First-principles data

HSE12 run on Ga2 Mg3 Pd4 (P-3m1, no. 164), +1.2% (0001) biaxial strain finished: average volume per atom = 15.8 Å3/atom
HSE06 run on ordered Mg0.4Hg0.4Zn0.2Te (I-4m2, no. 119), (001) plane strained biaxially by +2%, remaining dimensions unchanged finished: calculated bandgap energy = 1.18 eV
HSE06 run on Ba1 Ir1 Pt1 Si2 (I-4m2, no. 119), at the lattice parameters of BaPtIrGe2 finished: density of states within about 0.2 eV of the Fermi energy = 0.315 states/eV per atom
LDA run on CO2 (Pa-3), at 8 GPa finished: me* = 3.87 m_0
PBEsol run on La1 Lu1 Se3 (Pnma, no. 62) finished: calculated minimum direct band gap = 1.678 eV
r²SCAN run on TaNiB (Cmcm), at 4 GPa finished: density of states within about 0.2 eV of the Fermi energy = 0.320 states/eV per atom
r²SCAN run on Co1 Fe4 Nb1 (F-43m, no. 216) (remark: doubtful; without LO-TO splitting) finished: highest optical phonon frequency at Γ = 415 cm⁻¹
r²SCAN run on Ca2 O4 Pb1 (I4/mmm, no. 139) finished: ΔEf = -2.13 eV per atom
PBEsol run on Ag2 Ba1 S2 Se1 Te1 V1 (P1, no. 1) finished: average volume per atom = 25.4 Å3/atom
PBEsol run on Co3 Mn2 Pt3 Re1 V3 (P-1, no. 2), +1.5% (100) biaxial strain (remark: doubtful) finished: calculated bandgap energy = 0.00 eV
r²SCAN run on Cs3 Se4 Ta1 (I-42m, no. 121) finished: average volume per atom = 51.4 Å3/atom
r²SCAN run on Al2 Hf2 Li1 Ni3 (P3m1, no. 156), at the lattice parameters of Hf2PdNi3Al2 finished: density of states within about 0.2 eV of the Fermi energy = 0.544 states/eV per atom
r²SCAN run on orthorhombic Ni4B3, at 9 GPa finished: average volume per atom = 8.0 Å3/atom [observed: Ni4B3 (Pnma) at ambient pressure: volume = 8.36 Å³/atom (diffraction)]
mTASK run on B1 Fe1 (P-6m2, no. 187) finished: density of states within about 0.2 eV of the Fermi energy = 0.378 states/eV per atom, avg. Fermi velocity vF = 4.183 10⁵ m/s
TPSS run on Mg3WAu12 (P4/mmm) finished: density of states within about 0.4 eV of the Fermi energy = 0.578 states/eV per atom
PBEsol run on CrPtPdNi (P2/m), -0.8% biaxial strain in the (010) plane finished: lattice parameter a = 4.485 Å, lattice parameter b = 2.709 Å, length of lattice vector c = 4.609 Å, density = 12.98 g/cc, average nearest-neighbor distance ⟨dNN⟩ = 2.618 Å, shortest Pt–X distance (X in the first shell) = 2.618 Å